First-principles data

Task: estimate the optB88-vdW result for the (001) surface of TaNb2Mo2Si10 (Fmmm, No. 69) (11.4 Å film).
Answer: calculated E_gap 0.0 eV

Task: estimate the PET-OMat-S (machine-learned potential) result for the (111) surface of YbPt3 (Pm-3m, No. 221) (9.3 Å film).
Answer: surface energy σ 1.5 J/m^2

Task: estimate the DFT (r2SCAN) result for a V_Cs⁰ center in Cs2MoBr6 (Fm-3m, No. 225) (36-atom cell).
Answer: avg. 1NN radial relaxation around the defect (+ outward, − inward) 0.002 angstrom and maximum host-atom displacement 0.058 angstrom

Task: estimate the hybrid DFT (HSE06) result for AuInSSe (Cm, No. 8) (remark: doubtful: this method may have relaxed the cell to another structure than the given one).
Answer: average DOS within approximately ±0.4 eV of the Fermi level 0.142 states/eV per atom

Q: What does HSEsol give for the (100) surface of ZrVSe4 (P21, No. 4) (11.1 Å film)?
A: The calculated E_gap is 0.0 eV.

Q: What does r2SCAN+D3(BJ)-ATM give for the (110) surface of Hf4PdCu (P4/mmm, No. 123) (9.0 Å film)?
A: The average DOS within approximately ±0.2 eV of the Fermi level is 0.843 states/eV per atom.

Q: What does r2SCAN+SOC give for a Ti_Zr center in ZrMnFeP2 (I-4m2, No. 119) (1 in 5)?
A: The average DOS within approximately ±0.4 eV of the Fermi level is 0.563 states/eV per atom.

Q: What does OFR2 give for Mo2Sb3 (C2/m, No. 12) (remark: doubtful: it includes the strain energy of another functional's geometry)?
A: The formation energy per atom is 0.0 eV per atom.

Q: What does MACE-MPA-0 (machine-learned potential) give for Nb5S2 (I4/mmm, No. 139)?
A: The compression modulus is 99 GPa.

Task: estimate the DFT (r2SCAN) result for Heusler Co2FeSi.
Answer: cell parameter a 5.598 angstrom
As measured, it has a = 5.647 Å (L2_1 full-Heusler).

Task: estimate the r2SCAN+SOC result for a V_Ag⁰ center (site 3 of 3) in Sr2Ag4ZnSn3 (P-4m2, No. 115) (30-atom cell).
Answer: average DOS within approximately ±0.4 eV of the Fermi level 0.433 states/eV per atom

Task: estimate the SevenNet-0 (machine-learned potential) result for a V_Sr⁰ center (site 1 of 2) in Sr3TaTi2O9 (P-3m1, No. 164) (30-atom cell, from the pure elements).
Answer: formation energy E_f 3.2 eV

Task: estimate the DFT (PBEsol) result for a Li_Pd center (site 2 of 3) in La2Pd4AuSb3 (C222, No. 21) (1 in 12).
Answer: ΔE_sub -0.1 eV

Q: What does DFT (r2SCAN) give for a (11-20) thin film of InAl2NAs2 (about 8 Å thick (on the ordered crystal's own axes))?
A: The CBM depth below vacuum is 4.3 eV.

Task: estimate the DFT (r2SCAN) result for the (11-20) surface of Sc2SiS (R-3m, No. 166) (7.4 Å film).
Answer: calculated E_gap 0.0 eV

Task: estimate the DFT (PBEsol) result for NbMo3Al4 (I4mm, No. 107).
Answer: average DOS within approximately ±0.4 eV of the Fermi level 0.650 states/eV per atom, Voigt–Reuss–Hill shear modulus 80.97 GPa, aggregate Young's modulus Y (VRH) 209.1 GPa, ω_max(Γ) of the simulation cell 352.9 cm⁻¹, mixing energy relative to MoAl and NbAl in the P4/nmm structure 10.99 meV/atom and VRH Poisson's ratio 0.291

Q: What does DFT (r2SCAN) give for a (110) thin film of ScHfZn2 (about 9 Å thick, with Y for the outermost Hf)?
A: The average DOS within approximately ±0.2 eV of the Fermi level is 0.968 states/eV per atom.

Task: estimate the HSE12s result for the (110) surface of K3CrH6 (Fm-3m, No. 225) (11.9 Å film).
Answer: ionization potential (IP) 5.3 eV

Q: What does r2SCAN+D3(BJ)-ATM give for the (110) surface of Bi2Si2O7 (C2/m, No. 12) (5.6 Å film)?
A: The CBM depth below vacuum is 3.4 eV.

Task: estimate the r2SCAN+SOC result for a Se_Te center in In4TeS3 (Pm, No. 6) (1 in 4) (remark: doubtful: it includes the strain energy of another functional's geometry).
Answer: ΔE_sub -0.7 eV

Q: What does DFT (r2SCAN) give for a Mg_Ti center (site 1 of 3) in Ti4CoCu3 (P4mm, No. 99) (1 in 16)?
A: The average DOS within approximately ±0.4 eV of the Fermi level is 0.720 states/eV per atom, the spin polarization near E_F is -17.18 %, the net μ_spin per cell is 7.143 Bohr magnetons and the largest on-site spin moment is 1.674 Bohr magnetons.

Q: What does HSEsol give for the (100) surface of MgLaRhGe2 (I-4m2, No. 119) (6.2 Å film)?
A: The vacuum work function is 3.7 eV.

Task: estimate the DFT (r2SCAN) result for a neutral Zn vacancy (site 1 of 3) in Mg2Zn3S4Se (Imm2) (30-atom cell, from the pure elements).
Answer: formation energy E_f 4.6 eV

Task: estimate the DFT (r2SCAN) result for an Au_Mg⁰ center in Mg3AuN (Pm-3m, No. 221) (40-atom cell, from the pure elements) (remark: doubtful).
Answer: formation energy E_f 1.6 eV

Task: estimate the DFT (r2SCAN) result for a V_Al⁰ center (site 2 of 5) in InGaAl5P7 (R3m, No. 160) (42-atom cell).
Answer: avg. 1NN radial relaxation around the defect (+ outward, − inward) -0.630 angstrom and maximum host-atom displacement 2.289 angstrom

Q: What does optPBE-vdW give for Y5IrRhO12 (C2, No. 5) (remark: doubtful: it includes the strain energy of another functional's geometry)?
A: The mixing energy relative to Y5Ir2O12 and Y5Rh2O12 in the C2/m structure is -8.062 meV/atom.

Task: estimate the hybrid DFT (HSE06) result for a (11-20) film of Ag5Al (about 9 Å thick ({110} on the underlying cubic axes), with Cd for the outermost Ag).
Answer: vacuum work function 4.0 eV

Task: estimate the DFT (PBEsol) result for GdPd2Ge2 (Fmmm, No. 69).
Answer: average DOS within approximately ±0.4 eV of the Fermi level 0.760 states/eV per atom, spin polarization near E_F -32.48 %, Voigt–Reuss–Hill shear modulus 39.75 GPa, aggregate Young's modulus Y (VRH) 107.6 GPa, largest on-site spin moment 7.010 Bohr magnetons and VRH Poisson's ratio 0.354

Task: estimate the DFT (PBEsol) result for the (010) surface of CuAlSSe (Cc) (7.6 Å film).
Answer: surface energy σ 0.5 J/m^2

Task: estimate the SevenNet-l3i5 (machine-learned potential) result for Mg2Al3GaO8 (R-3m, No. 166).
Answer: volume per atom 10 Å³/atom

Task: estimate the DFT-LDA result for the (0001) surface of Rh2Cu2Zn3 (R-3m, No. 166) (6.0 Å film).
Answer: vacuum work function 4.7 eV

Q: What does DFT (r2SCAN) give for the (100) surface of MgSnN2 (Pna21) (8.9 Å film)?
A: The surface energy σ is 1.8 J/m^2.